Calculated properties

At the CHGNet 0.3.0 (machine-learned potential) level, V2Ni2PtPd (No. 25) ((100) in-plane biaxial strain of -1%) (remark: without LO-TO splitting) shows a highest-frequency Γ mode without LO–TO splitting of 214 1/cm.
According to SevenNet-0 (machine-learned potential), LiRuBr4 (No. 82) has an elastic stiffness c44 of 7.29 GPa, a ν (Hill average) of 0.303, a vL (polycrystal) of 2.089 km s⁻¹, a vt (polycrystal) of 1.111 km s⁻¹ and a Debye temperature from elastic constants of 117.9 K.
At the DFT-LDA level, Sc2ZrTiAu8 (I4/mmm) shows a magnetic moment per atom of 0.0 μB/atom.
According to r²SCAN, MgLaNi2Ge2 (No. 164) has a formation energy of -0.6 eV atom⁻¹.
According to rev-vdW-DF2, IrCuAl4 (No. 124) has a DOS within ~0.4 eV of EF of 0.408 states/eV per atom.
According to SOGGA, CdMn2NAs (Cmcm) has a DOS within ~0.2 eV of EF of 0.499 states/eV per atom and a max. atomic spin moment ms of 1.913 μB.
At the HSE level, NiCoO2 (No. 166) ((0001)-plane biaxial strain: +3.6%, cell clamped out of plane) shows a computed Eg of 0.0 eV.
Measurements on WS2 (R3m) find a volume of 17.74 Å³/atom (diffraction). At the HSE06+D3 level, 3R-WS2 (R3m) shows an atomic volume of 18 Å^3/atom.
At the HSE06+D3(BJ) level, HfZrBr5Cl (Cm) shows a formation energy of -1.8 eV atom⁻¹.
According to r2SCAN+D3(BJ), AuS2Cl (C2221) (on the lattice of AuS2Br) has a lowest ω_opt(Γ) (< 0 if imaginary) of 41.45 1/cm.
Experimentally, unstrained Bi2O2Se (I4/mmm) has a volume of 18.49 Å³/atom (diffraction). According to B1WC, Bi2O2Se (No. 139) ((110) in-plane biaxial strain of -3%) has an atomic volume of 17 Å^3/atom.
At the optB88-vdW level, ordered PbGe0.5Sn0.5 (No. 25) (P = 3 GPa) shows an atomic volume of 34 Å^3/atom.
At the r2SCAN+rVV10 level, CsLiMgTe2 (No. 12) shows a computed Eg of 2.9 eV.
According to r²SCAN, GaTlF6 (No. 148) has a static k value of 7.
At the GLLB-SC level, GaAl2As3 (No. 119) (P = 1 GPa) shows a computed smallest direct gap of 2.272 eV.
At the MS1 level, RuO2 (No. 136) ((110) in-plane biaxial strain of -1.5%) shows a DOS within ~0.2 eV of EF of 0.442 states/eV per atom, a strain energy per atom of 11.03 meV/atom and a mean in-plane normal stress in the tension-positive convention of -10.83 GPa.
According to MACE-MPA-0 (machine-learned potential), Ga5P2AsSb2 (No. 160) has an elastic stiffness c44 of 27.78 GPa, a ν (Hill average) of 0.284, a hardness (Vickers, empirical estimate) of 4.571 GPa, a vL (polycrystal) of 4.534 km s⁻¹, a vt (polycrystal) of 2.491 km s⁻¹ and a Debye temperature from elastic constants of 283.4 K.
At the GGA-PBEsol level, MgSc3Ru2 (No. 123) shows a phonon contribution to the basal-plane electrical resistivity at 300 K of 13.48 μΩ-cm, a 300 K lattice-scattering resistivity along c of 10.86 μΩ-cm, an electron-phonon coupling strength λ of 0.238 and an average distance an electron travels between collisions at 300 K of 10.43 nm.
At the GGA-PBEsol level, CsK2OCl (No. 127) (remark: doubtful) shows a static k value of 18.
At the optB88-vdW level, Ti4AgInN2 (No. 187) shows a DOS within ~0.2 eV of EF of 0.581 states/eV per atom.
According to SOGGA, Al2TeSe4 (I4/m) (-1% uniaxial strain along [110]) has a static k value of 17.
According to r2SCAN+rVV10, BeHg2Zn2Se5 (I-4m2) (+2.4% uniaxial strain along [100]) has a computed Eg of 0.7 eV.
According to GGA-PBEsol, ordered Zn0.5Cd0.5Se (No. 115) has a lowest ω_opt(Γ) (< 0 if imaginary) of 37.29 1/cm.
According to PET-OMAD-S (machine-learned potential), MnFe (No. 123) has a B0 of 280 GPa.